Calculated properties

When Bi2OS2 (P4/nmm) is measured, the optical gap is 0.99 eV (from a Tauc plot that assumes a direct transition, at an unstated temperature, by diffuse reflectance, on a powder). With mBEEF, we obtain for Bi2OS2 [Ibam, no. 72] a theoretical band gap of 1.82 eV.

Calculations on BaSrCa2Sb2O [I4mm, no. 107] with PBEsol0 yield a bulk modulus B of 47 GPa.

Calculations on KNa2VO4 [I-42m, no. 121] with PET-MAD-S 1.6 (machine-learned potential) (remark: without LO-TO splitting) yield a highest Γ-point phonon frequency of 820 cm^-1.

With HSE06, we obtain for Cu2InAlS4 [I-42m, no. 121] (lattice fixed to that of Cu2GaAlS4) a theoretical band gap of 2.07 eV.

With PBEsol, we obtain for Ta2Mn [I4/mcm, no. 140] an elastic tensor component C13 of 196.5 GPa, an elastic tensor component C33 of 244.4 GPa, an elastic tensor component C44 of 41.36 GPa, a highest Γ-point phonon frequency of the simulation cell of 247.0 cm^-1, a largest on-site spin moment of 0.219 μB and an isotropic Poisson ratio (VRH) of 0.406.

With WC, we obtain for FeSi2 [Fm-3m] (+3.6% biaxial strain in the (001) plane) (remark: without LO-TO splitting) a highest Γ-point phonon frequency of 350 cm^-1.

Calculations on LaTaN2S [P4mm, no. 99] with PBEsol yield a formation energy of -1.55 eV atom⁻¹.

Calculations on LiY2O3H [Immm, no. 71] with PBEsol yield a transverse elastic wave velocity in the polycrystal of 4.456 km s⁻¹ and an elastic-constant Debye temperature TD of 678.2 K.

Calculations on B19 MoPt (-2.4% biaxial strain parallel to (010)) with SevenNet-l3i5 (machine-learned potential) (remark: without LO-TO splitting) yield a highest Γ-point phonon frequency of 203 cm^-1.

Calculations on BaSbAs [Amm2] (at 1.5 GPa) with HSE06 yield a theoretical band gap of 0.00 eV.

With M06-2X, we obtain for KH [R3m, no. 160] a theoretical minimum direct band gap of 6.363 eV.

Calculations on MnO [Cmc21, no. 36] (-3% (001) biaxial strain, out-of-plane dimension fixed) with TASK yield a magnetic moment of 0.00 Bohr magnetons per atom.

Calculations on NaAg2InCl6 [R3] (-4.5% biaxial strain in the (0001) plane, other dimensions held) with MACE-MPA-0 (machine-learned potential) yield a strain-induced change in total energy of 23.22 meV per atom and an average in-plane stress (tensile positive) of -3.557 GPa.

Calculations on MgCu2GeSe4 [I-42m] (+3% uniaxial strain along [001], other dimensions held) with PET-OMat-S (machine-learned potential) yield a lowest zone-center optical phonon frequency (negative if imaginary) of 58.46 cm^-1.

Calculations on Sr2CdSb2 [Cmc21] (+0.5% uniaxial strain along [001]) with HSE06 yield a longest Sb–X distance (X = first-shell neighbor) of 3.443 Å and a mean strain normal to the load axis of -0.117 %.

With HSE06, we obtain for Sr2CoAuC [P4/mmm] a formation energy of -0.02 eV atom⁻¹.

Calculations on SnGe5C2 [Cmm2] (at 2 GPa) with HSE06 yield a density of states N(E) averaged over approximately EF ± 0.2 eV of 0.055 states/eV per atom.

With r2SCAN, we obtain for AlSiAs [Cm, no. 8] a mean high-frequency relative permittivity of 9.632 and a directionally averaged long-wavelength refractive index of 3.103.

Calculations on cubic spinel Ge3N4 (+2% uniaxial deformation along [001], cell otherwise fixed) with rMS-RPBEl yield a strain-induced change in total energy of 2.677 meV per atom and a stress along the uniaxial loading direction (positive for tension) of 5.978 GPa.

With PBEsol, we obtain for Zr8AsP3 [I4mm] a formation energy of -1.06 eV atom⁻¹.

Calculations on Li2BeSnS4 [I-4, no. 82] with PBEsol yield an elastic tensor component C13 of 40.64 GPa, an elastic tensor component C33 of 62.88 GPa, an elastic tensor component C44 of 33.58 GPa, an isotropic Poisson ratio (VRH) of 0.297, a polycrystalline longitudinal elastic wave velocity vl of 5.101 km s⁻¹ and a transverse elastic wave velocity in the polycrystal of 2.743 km s⁻¹.

With LDA, we obtain for ScSe [P63/mmc, no. 194] a formation energy of -1.75 eV atom⁻¹.

Calculations on W4Ag [I4/m, no. 87] with MS-PBEl (remark: doubtful: the average over energy may be far from the value at the Fermi level itself, and can even change the other way) yield a density of states N(E) averaged over approximately EF ± 0.2 eV of 0.736 states/eV per atom.

With PBEsol, we obtain for TaSi3C4 [P3m1, no. 156] (remark: doubtful) a phonon-limited in-plane resistivity ρab at 300 K of 164.2 μΩ cm, a c-axis ρe-ph at 300 K of 953.4 μΩ cm, a λep of 0.917 and an electron mean free path at 300 K of 1.373 nm.